DFT results

Bi2Ge3O9 (P63/m)
functional: rev-vdW-DF2
isotropic modulus of rigidity: 31.7 GPa
Young's modulus of a randomly oriented polycrystal: 78.6 GPa
Poisson's ratio (polycrystalline average): 0.239
c11: 104 GPa
c12: 20.2 GPa
c13: 32.0 GPa

TiBaSi3O9 (P-6c2, no. 188)
functional: optB86b-vdW
isotropic modulus of rigidity: 57.0 GPa
Young's modulus of a randomly oriented polycrystal: 147 GPa
Poisson's ratio (polycrystalline average): 0.288
c11: 185 GPa
c12: 66.6 GPa
c13: 81.6 GPa

NH4Cl (P-43m)
functional: rVV10
isotropic modulus of rigidity: 15.0 GPa
Young's modulus of a randomly oriented polycrystal: 38.5 GPa
Poisson's ratio (polycrystalline average): 0.279
c11: 49.4 GPa
c12: 18.7 GPa
c13: 18.7 GPa

inverse spinel magnesium ferrite (Imma, no. 74)
functional: RPBE
isotropic modulus of rigidity: 69.4 GPa
Young's modulus of a randomly oriented polycrystal: 180 GPa
Poisson's ratio (polycrystalline average): 0.296
experiment: MgFe2O4 (alloy, Fd-3m): shear modulus 80.1 GPa (ultrasonics at 300 MPa)

ε-iron monosilicide (P213, no. 198)
functional: r2SCAN
isotropic modulus of rigidity: 135 GPa
Young's modulus of a randomly oriented polycrystal: 331 GPa
Poisson's ratio (polycrystalline average): 0.224
c11: 371 GPa
c12: 114 GPa
c13: 114 GPa
experiment: shear modulus 116.5 GPa (ultrasonic interferometry with synchrotron X-rays), Young's modulus 312 GPa (polycrystal, 273 K, flexural resonance), C11 316.7 GPa (single crystal, 300 K), C12 112.9 GPa (single crystal, 292.8 K, ultrasonic pulse-echo)

greenockite (cadmium sulfide)
functional: vdW-DF-cx
isotropic modulus of rigidity: 15.4 GPa
Young's modulus of a randomly oriented polycrystal: 42.4 GPa
Poisson's ratio (polycrystalline average): 0.381
c11: 81.2 GPa
c12: 52.1 GPa
c13: 44.8 GPa
experiment: shear modulus 15 GPa, Young's modulus 45 GPa, Poisson's ratio 0.364 (isotropic average of measured elastic constants), C11 84.32 GPa (quoted from Bolef et al.), C12 54 GPa, C13 47.5 GPa (hexagonal, single crystal, 298 K)

hexagonal close-packed lutetium
functional: HSE06
isotropic modulus of rigidity: 37.6 GPa
Young's modulus of a randomly oriented polycrystal: 89.4 GPa
Poisson's ratio (polycrystalline average): 0.188
c11: 98.1 GPa
c12: 32.8 GPa
c13: 13.7 GPa
experiment: shear modulus 27.1 GPa, Young's modulus 68.4 GPa (hcp), Poisson's ratio 0.261 (298 K), C11 86.23 GPa (hcp, single crystal, 300 K), C12 32 GPa (single crystal), C13 28 GPa (hcp, single crystal, 300 K, adiabatic)

tetragonal tungsten disilicide (I4/mmm, no. 139)
functional: BEEF-vdW
isotropic modulus of rigidity: 194 GPa
Young's modulus of a randomly oriented polycrystal: 450 GPa
Poisson's ratio (polycrystalline average): 0.162
c11: 425 GPa
c12: 119 GPa
c13: 93.3 GPa
experiment: shear modulus 204 GPa, Young's modulus 467.9 GPa, Poisson's ratio 0.14, C11 442.8 GPa, C12 121.7 GPa, C13 81 GPa

lead chromate (P21/c, no. 14)
functional: vdW-DF2
isotropic modulus of rigidity: 18.6 GPa
Young's modulus of a randomly oriented polycrystal: 48.8 GPa
Poisson's ratio (polycrystalline average): 0.311
c11: 92.0 GPa
c12: 19.0 GPa
c13: 26.1 GPa

Cs2W3O12Te (P63, no. 173)
functional: r²SCAN0
isotropic modulus of rigidity: 30.7 GPa
Young's modulus of a randomly oriented polycrystal: 78.6 GPa
Poisson's ratio (polycrystalline average): 0.279
c11: 164 GPa
c12: 70.3 GPa
c13: 30.2 GPa

indium phosphide
functional: vdW-DF3-opt2
isotropic modulus of rigidity: 30.7 GPa
Young's modulus of a randomly oriented polycrystal: 79.1 GPa
Poisson's ratio (polycrystalline average): 0.290
c11: 89.1 GPa
c12: 49.5 GPa
c13: 49.5 GPa
experiment: shear modulus 34.3 GPa (isotropic average of measured elastic constants), Young's modulus 89 GPa, Poisson's ratio 0.37 (zincblende, single crystal, 300 K, stress and strain within (111) plane, derived from measured elastic constants, ultrasound velocity), C11 102.2 GPa (zinc blende, 300 K), C12 57.3 GPa (zinc blende, 300 K)

Re2P (rhenium phosphide) (Pnma, no. 62)
functional: r²SCANh
isotropic modulus of rigidity: 210 GPa
Young's modulus of a randomly oriented polycrystal: 521 GPa
Poisson's ratio (polycrystalline average): 0.238
c11: 713 GPa
c12: 218 GPa
c13: 213 GPa